According to DSH, the Ag_Zn defect in RbNaZnS2 [C2/c] (1 in 6) has a calculated largest spacing between adjacent energy levels near the Fermi level of 2.192 eV, a calculated highest occupied to lowest unoccupied eigenvalue gap of 1.793 eV, a M_tot per cell of 1 Bohr magnetons and a largest local magnetic moment (spin contribution) of 0.222 Bohr magnetons. At the HISS level, PbFe2HfO6 [Amm2] (remark: not the ground state) shows a calculated largest spacing between adjacent energy levels near the Fermi level of 2.844 eV, a calculated highest occupied to lowest unoccupied eigenvalue gap of 2.844 eV and a largest local magnetic moment (spin contribution) of 4.020 Bohr magnetons. According to HSE06 hybrid DFT, Br substituting for S (site 2 of 3) in BeY3CrS7 [P63] (1 in 14) (remark: not the ground state; doubtful) has a calculated largest spacing between adjacent energy levels near the Fermi level of 1.689 eV. When undoped In2O3 (cubic, Ia-3) is measured, the band gap is 2.8 eV (direct). According to HSE06 hybrid DFT, the Fe_In defect (site 1 of 2) in cubic diindium trioxide (1 in 16) has a calculated largest spacing between adjacent energy levels near the Fermi level of 2.460 eV, a calculated highest occupied to lowest unoccupied eigenvalue gap of 2.460 eV, a M_tot per cell of 1 Bohr magnetons and a largest local magnetic moment (spin contribution) of 1.090 Bohr magnetons. Experimentally, ZnO2 (Pa-3) has a band gap of 4.5 eV (nanostructure, optical measurement). At the AM05 level, the Al_Zn defect in cubic zinc dioxide (1 in 16) shows a calculated largest spacing between adjacent energy levels near the Fermi level of 1.533 eV and a calculated highest occupied to lowest unoccupied eigenvalue gap of 0.000 eV. According to HSE06 hybrid DFT, Bi substituting for Po in PoO2 [Fm-3m] (1 in 16) has a calculated largest spacing between adjacent energy levels near the Fermi level of 1.633 eV, a calculated highest occupied to lowest unoccupied eigenvalue gap of 0.586 eV, a M_tot per cell of 1 Bohr magnetons and a largest local magnetic moment (spin contribution) of 0.172 Bohr magnetons. At the HSE06 hybrid DFT level, a neutral Br interstitial in RbTlClBr [P4/mmm] (32-atom cell) shows a calculated largest spacing between adjacent energy levels near the Fermi level of 3.025 eV and a calculated highest occupied to lowest unoccupied eigenvalue gap of 0.000 eV. According to LC-ωPBE, Sr4SnO6 [R-3c] has a calculated largest spacing between adjacent energy levels near the Fermi level of 10.14 eV and a calculated highest occupied to lowest unoccupied eigenvalue gap of 10.14 eV. At the r2SCAN+D3(BJ) level, the P_V defect (5-fold site) in LiV3O8 (lithium trivanadate) [P21/m] (1 in 12) shows a calculated largest spacing between adjacent energy levels near the Fermi level of 1.745 eV and a calculated highest occupied to lowest unoccupied eigenvalue gap of 1.745 eV. At the HSE06 hybrid DFT level, the Cu_Zn defect (site 2 of 2) in Cd2ZnTe3 [P1] (1 in 4) shows a calculated largest spacing between adjacent energy levels near the Fermi level of 1.496 eV and a calculated highest occupied to lowest unoccupied eigenvalue gap of 0.000 eV. At the HSE06 hybrid DFT level, the Pt_Ni defect in PdNiF6 [R-3] (1 in 4) shows a calculated largest spacing between adjacent energy levels near the Fermi level of 2.073 eV, a calculated highest occupied to lowest unoccupied eigenvalue gap of 0.000 eV, a M_tot per cell of 4 Bohr magnetons and a largest local magnetic moment (spin contribution) of 1.846 Bohr magnetons. At the HSE06 hybrid DFT level, the Vac_S^{×} defect (site 4 of 4) in ordered Hg0.25Zn0.75S [Pm] (32-atom cell) shows a calculated largest spacing between adjacent energy levels near the Fermi level of 2.837 eV and a calculated highest occupied to lowest unoccupied eigenvalue gap of 2.837 eV. At the r2SCAN0 level, the Cd_In defect (site 3 of 3) in ordered In0.75Ga0.25Se [P-1] (1 in 12) (remark: doubtful) shows a calculated largest spacing between adjacent energy levels near the Fermi level of 0.681 eV, a calculated highest occupied to lowest unoccupied eigenvalue gap of 0.000 eV, a M_tot per cell of 0.500 Bohr magnetons and a largest local magnetic moment (spin contribution) of 0.065 Bohr magnetons. At the HSE06 hybrid DFT level, the Bi_Te defect (next to 4 Zn) in MgCdZn2Te4 [P3m1] (1 in 16) (remark: doubtful: a missing or small moment may come from starting with too little spin, or none) shows a calculated largest spacing between adjacent energy levels near the Fermi level of 1.515 eV, a M_tot per cell of 0.000 Bohr magnetons and a largest local magnetic moment (spin contribution) of 0.000 Bohr magnetons. According to CAM-B3LYP, Ga2Al3PAs4 [R3m] has a calculated largest spacing between adjacent energy levels near the Fermi level of 4.657 eV and a calculated highest occupied to lowest unoccupied eigenvalue gap of 4.657 eV. At the HSE06 hybrid DFT level, the Vac_Sr^{×} defect in Sr2ZrSnO6 [C2/m] (30-atom cell) shows a calculated largest spacing between adjacent energy levels near the Fermi level of 5.284 eV, a calculated highest occupied to lowest unoccupied eigenvalue gap of 0.000 eV, a M_tot per cell of 2 Bohr magnetons and a largest local magnetic moment (spin contribution) of 0.342 Bohr magnetons.